Computed values

HSE06 gives Se_As (site 2 of 3) in Ga₃AlAs₃Sb [R3m, No. 160] (1 in 12) (remark: doubtful: it includes the strain energy of another functional's geometry) a substitution energy of 0.7 eV.
HSE06 predicts that Na_K in rocksalt KBr (1 in 16) has a calculated widest gap near the Fermi level of 5.488 eV and a calculated gap between filled and empty levels of 5.488 eV. In the lab, undoped KBr (Fm-3m) shows a band gap of 7.4 eV.
r²SCAN predicts that neutral Sᵢ in BaCaZnS₃ [Cmcm, No. 63] (36-atom cell, from the pure elements) has a formation energy of 1.3 eV.
r²SCAN gives neutral Ni_Fe in Fe₂Ni₇ [P3̄1m, No. 162] (27-atom cell) a mean outward shift of the defect site's first shell of neighbours of -0.002 Å and a largest shift of a host atom of 0.057 Å.
r²SCAN gives the (100) surface of BaPb₂F₅I [P4/nmm, No. 129] (12.0 Å film) an ionization potential of 6.6 eV.
HSE06 predicts that La2Fe3 [P-3m1] has a calculated band gap of 0.0 eV.
r²SCAN gives neutral V_Cs in Cs₃AuO [P6₃/mmc, No. 194] (30-atom cell) a net spin moment of the cell of 0.999 μB and a largest spin moment on one atom of 0.247 μB.
HSE06 predicts that the (010) surface of beta-SrHN (5.8 Å film) has an ionization potential of 3.2 eV.
optPBE-vdW gives Sr₂UCu₂S₅ [C2/m, No. 12] a net magnetic moment of 0.2 μB per atom.
r²SCAN predicts that neutral Sn_Si (site 2 of 4) in Si₂GeSn [Pmm2, No. 25] (32-atom cell, from the pure elements) has a formation energy of 0.1 eV.
PBE0 predicts that a neutral O interstitial in Sr2Sc2O5 [C2/m] (36-atom cell) has a calculated widest gap near the Fermi level of 6.249 eV and a calculated gap between filled and empty levels of 6.249 eV.
GFN1-xTB (tight binding) gives MgTi₄S₈ [R3̄m, No. 166] (remark: doubtful: it relaxed to a cell whose proportions differ from the given one's by over 8%) a density of states within about 0.4 eV of the Fermi level of 1.948 states/eV per atom.
HSE06 predicts that Cd_Ga (site 1 of 2) in Mg₂Ga [P31c, No. 159] (1 in 18) has a density of states within about 0.4 eV of the Fermi level of 0.291 states/eV per atom.
r²SCAN+D3(BJ) predicts that Nb2Se [P4/nmm] has a formation energy of -0.6 eV per atom.
r²SCAN+SOC gives Ba3Pd4Au4 [I-42m] a density of states within about 0.4 eV of the Fermi level of 0.249 states/eV per atom.
r²SCAN gives Si₁₁C [P4̄m2, No. 115] a lattice constant a of 3.721 Å and a lattice constant c of 15.87 Å.
HSE06 gives the (112̄0) surface of V₃PO₇ [R3m, No. 160] (4.0 Å film) a calculated band gap of 1.6 eV.
Stillinger-Weber (force field) gives Cd₂HgZn₂S₅ [Cm, No. 8] a shear modulus (Hill average) of 32.50 GPa, a Young's modulus (Hill average) of 84.93 GPa, a Poisson's ratio (Hill average) of 0.307, a longitudinal speed of sound in a polycrystal of 4.722 km/s, a transverse speed of sound in a polycrystal of 2.494 km/s and an elastic Debye temperature of 292.9 K.
r²SCAN predicts that CoNi₃ [R3̄m, No. 166] has a net magnetic moment of 1.0 μB per atom. In the lab, CoNi3 (alloy, Fm-3m) shows a saturation moment per atom of 0.9625 μB (magnetic induction).
r²SCAN predicts that Zn_Zr in Co₂ZrSi₂ [I4/mmm, No. 139] (1 in 5) has a substitution energy of 4.0 eV.
BEEF-vdW gives neutral V_Hf (next to 6 N) in Hf₃AlCN [P3̄m1, No. 164] (48-atom cell) a density of states within about 0.4 eV of the Fermi level of 0.325 states/eV per atom.
r²SCAN+D3(BJ) predicts that Sb_Se in 1T-VSe₂ [P3̄m1, No. 164] (1 in 18) (remark: doubtful: it includes the strain energy of another functional's geometry) has a substitution energy of 1.5 eV.
SevenNet-0 (machine-learned potential) gives Ir₂Cu₃Al₃ [P3m1, No. 156] a formation energy of -0.4 eV per atom.
r²SCAN+rVV10 predicts that Ga_Pb in PbB₂ZrO₆ [R3̄, No. 148] (1 in 7) has a substitution energy of 2.2 eV.
HSE06 gives the (001) surface of pseudobrookite Sc₂TiO₅ (10.0 Å film) a surface energy of 1.0 J/m².
SG4 gives the (100) surface of LaNb₂Al₄ [I4/mmm, No. 139] (10.5 Å film) a work function of 4.2 eV.
LDA predicts that the (0001) surface of ScIr₂Ga₄ [R3̄m, No. 166] (13.8 Å film) (remark: doubtful: it includes the strain energy of another functional's geometry) has a surface energy of 1.6 J/m².
r²SCAN+D3(BJ) gives I substituting for S (site 2 of 5) in Hf4ZrS5Se5 [P3m1] (1 in 15) a substitution energy of 1.1 eV.
r²SCAN predicts that Rh₅GaS₈ [I4̄m2, No. 119] has a lattice constant a of 6.990 Å and a lattice constant c of 9.885 Å.
SOGGA predicts that the (100) surface of ScZrSi [P4/nmm, No. 129] (16.0 Å film) has a calculated band gap of 0.0 eV.
PET-MAD-S 1.6 (machine-learned potential) gives Zn₂ZrF₈ [C2/m, No. 12] a formation energy of -3.2 eV per atom.
HSE06 gives the (112̄0) surface of BaSbAs [P3m1, No. 156] (7.2 Å film) a work function of 3.2 eV.